Simulation summary

## wurtzite ZnS, 5 GPa
PET-OMAD-S (machine-learned potential) results
remark: without LO-TO splitting
maximum zone-center phonon frequency (no LO-TO splitting): 368 cm⁻¹
measured: ZnS (F-43m) at ambient pressure: highest zone-centre phonon 276.9 cm⁻¹ (inelastic neutron scattering at room temperature)

## perovskite KMgF3 (space group Pm-3m), biaxial ε∥ = +0.8%, (001) plane
PBEsol results
remark: without LO-TO splitting
maximum zone-center phonon frequency (no LO-TO splitting): 485 cm⁻¹
measured: unstrained KMgF3 (Pm-3m): highest zone-centre phonon 456.7 cm⁻¹ (single crystal, infrared reflectivity at room temperature)